First-principles data

Zr₂CoNi (Amm2, #38) by r²SCAN -> shear modulus 31 GPa, tensile modulus 87 GPa
MoCrP₂ (Pmn2₁, #31) by r²SCAN -> shear modulus 105 GPa, tensile modulus 244 GPa
ZnCr2O4 (Fd-3m) by r²SCAN+rVV10 -> shear modulus 75 GPa, tensile modulus 200 GPa
YIrO4 (P2/c) by r²SCAN -> shear modulus 45 GPa, tensile modulus 122 GPa
Sc₂Mg₃Tl₃ (Pmmm, #47) by r²SCAN -> shear modulus 31 GPa, tensile modulus 79 GPa
Ba₂SrMoO₆ (P2₁/c, #14) by r²SCAN -> shear modulus 37 GPa, tensile modulus 101 GPa
MgSc₂S₄ (Fd3̄m, #227) by r²SCAN -> shear modulus 29 GPa, tensile modulus 78 GPa
Ti₂TaSi₆ (C222, #21) by r²SCAN -> shear modulus 144 GPa, tensile modulus 336 GPa
Cu₂MoO₅ (C2/m, #12) by r²SCAN -> shear modulus 21 GPa, tensile modulus 57 GPa
CsCu5S3 (Pmma) by r²SCAN -> shear modulus 17 GPa, tensile modulus 44 GPa
Zr3Co4Ge4 (Immm) by r²SCAN -> shear modulus 91 GPa, tensile modulus 228 GPa
PdHfTe₂ (P2₁/c, #14) by r²SCAN+rVV10 -> shear modulus 14 GPa, tensile modulus 36 GPa
Ta₃Cr₈Al (P3m1, #156) by r²SCAN -> shear modulus 93 GPa, tensile modulus 246 GPa
Ni₇P₄ (P6̄m2, #187) by r²SCAN -> shear modulus 59 GPa, tensile modulus 159 GPa
Fe₃Rh₄Ge (Im3̄m, #229) by r²SCAN -> shear modulus 66 GPa, tensile modulus 181 GPa
Sr₄Cu₂O₇ (P2₁/c, #14) by r²SCAN+rVV10 -> shear modulus 63 GPa, tensile modulus 159 GPa
CaFe₅As₃ (P2₁/m, #11) by r²SCAN -> shear modulus 56 GPa, tensile modulus 142 GPa
alpha-Ti₃AlC₂ by LDA -> shear modulus 139 GPa, tensile modulus 331 GPa; vs measured: shear modulus = 124 GPa (295 K, pulse-echo ultrasound), Young's modulus = 289 GPa (MAX phase)
Pr₃Ru₂Ge₂ (Pbcm, #57) by r²SCAN -> shear modulus 36 GPa, tensile modulus 97 GPa
Bi2Ti4O11 (C2/c) by r²SCAN -> shear modulus 68 GPa, tensile modulus 172 GPa
rorisite (CaClF) (P4/nmm) by r²SCAN -> shear modulus 30 GPa, tensile modulus 75 GPa
CaLaAlO₄ (Cmcm, #63) by r²SCAN -> shear modulus 97 GPa, tensile modulus 244 GPa
Ag₂ZrSe₃ (C2/m, #12) by r²SCAN -> shear modulus 13 GPa, tensile modulus 35 GPa
CaLa2CoO6 (P21/c) by r²SCAN -> shear modulus 59 GPa, tensile modulus 157 GPa
LiNbWO₆ (P4̄2₁m, #113) by r²SCAN -> shear modulus 67 GPa, tensile modulus 168 GPa
FePd₄ (I4/m, #87) by r²SCAN -> shear modulus 54 GPa, tensile modulus 147 GPa
W₃Mo (Fm3̄m, #225) by r²SCAN -> shear modulus 153 GPa, tensile modulus 395 GPa
Ga₄SiS₄ (Pa3̄, #205) by r²SCAN -> shear modulus 34 GPa, tensile modulus 82 GPa
KSb2Se4 (P-1) by r²SCAN+rVV10 -> shear modulus 9 GPa, tensile modulus 25 GPa
orthorhombic Gd₂TiO₅ by r²SCAN+rVV10 -> shear modulus 67 GPa, tensile modulus 174 GPa
TmRuZn (Pnma, #62) by r²SCAN -> shear modulus 33 GPa, tensile modulus 91 GPa
ScTaOs₂ (Fm3̄m, #225) by r²SCAN -> shear modulus 136 GPa, tensile modulus 345 GPa